Simulation summary

Ta2AlSi2 [P4/mbm] by DFT-r2SCAN => volume 14.9 Å^3/atom
CsGaTe2 [C2/c] by DFT-r2SCAN => shear modulus 5 GPa, Young's modulus E 14 GPa
chalcopyrite CuAlTe2 by DFT-HSE06 => volume 27.7 Å^3/atom
Lu7ThV8O24 [Pm] by DFT-r2SCAN => ΔH_f -3.27 eV/atom
CsTaF6 [R-3m] by DFT-r2SCAN => compression modulus 12 GPa
Sr3SiO5 [P4/ncc] by r2SCAN+U ΔSCF, scaled to measurement => estimated energy of the first Ce³⁺ 4f–5d absorption band 2.94 eV
Na2Li2Mg2Sn6B9N9Se16 [P-6m2] by HSEsol => net magnetization 0.00 μB/atom
Ta3W2Ni4 [P4/mmm] by DFT-r2SCAN => volume 14.1 Å^3/atom
YHfRu2 [Fm-3m] by DFT-r2SCAN => ρ_calc 10.82 g/cm3, decomposition energy ΔE_d (compound minus competing phases) 52 meV per atom, cohesive energy 6.32 eV/atom, DOS at E_F 0.40 per eV per atom
ZnV3O8 [Iba2] by r2SCAN+U => volume 12.3 Å^3/atom [experiment: volume 12.44 Å³/atom (diffraction)]
NbFeOsAl [F-43m] by r2SCANh => volume 13.8 Å^3/atom
La2Ti3O9 [I4/mcm] by DFT-r2SCAN => compression modulus 194 GPa
Ta2FeAl3 [R-3m] by DFT-r2SCAN => volume 14.9 Å^3/atom
NaLi2Sr8Cu2Si4Cl5 [R-3m] by r2SCAN+rVV10, with faces that a learned potential relaxed and DFT didn't => nanoparticle formation energy ΔE_f at a size of 5 nm, using slab models relaxed only with a machine-learned interatomic potential -1.144 eV/atom
CdBe2Se3 [Fdd2] by DFT-HSE06 => theoretical minimum vertical gap between the valence and conduction bands 3.38 eV
CaYThSb3 [Imm2] by DFT-r2SCAN => shear modulus 35 GPa, Young's modulus E 87 GPa
RbTl3Cr2V2Cl12(100) surface [Pm] by DFT-r2SCAN => surface energy σ 0.14 J/m²
Ba3Cu2ScInO5Te2 [Cmce] by DFT-HSE06 => net magnetization 0.00 μB/atom
Hf2Tl2N [P-3m1] by DFT-r2SCAN => ΔH_f -0.62 eV/atom
(As4SeS2)(As4S3)2 [P-1] by r2SCAN+rVV10 => volume 26.9 Å^3/atom
CuAu-ordered AgInSe2 [P-4m2] by r2SCAN+rVV10 => compression modulus 55 GPa [experiment: AgInSe2 (chalcopyrite, I-42d): bulk modulus 42 GPa]
SrSm3Si4 [Cmcm] by DFT-r2SCAN => shear modulus 52 GPa, Young's modulus E 127 GPa
C12As4N12BrF31 [P1] by HSE06+D3 => theoretical minimum vertical gap between the valence and conduction bands 4.94 eV, theoretical E_g^SOC 4.85 eV, ρ_calc 2.54 g/cm3, decomposition energy ΔE_d (compound minus competing phases) 148 meV per atom
Hf3TaWSi3N [P-6c2] by DFT-r2SCAN => shear modulus 136 GPa, Young's modulus E 337 GPa
LiMn11Ge11O33(CO3) [P1] by DFT-HSE06 => volume 12.2 Å^3/atom
Ba5Ta2O9I2 [P6_3/mmc] by DFT-HSE06 => theoretical minimum vertical gap between the valence and conduction bands 5.29 eV, theoretical E_g^SOC 5.29 eV
In2VO4(AsO4) [Pmc2_1] by DFT-r2SCAN => compression modulus 77 GPa
Ca3MoO6 [R-3c] by DFT-r2SCAN => compression modulus 100 GPa
InVO2F4 [P2/c] by r2SCAN+rVV10 => volume 12.7 Å^3/atom
Zr2Zn3 [I4/mmm] by DFT-r2SCAN => volume 17.4 Å^3/atom
Cu6GaGe [P-6m2] by DFT-r2SCAN => ΔH_f -0.04 eV/atom
AgZn2AlTeS3 [Pmn2_1] by DFT-r2SCAN => ΔH_f -0.82 eV/atom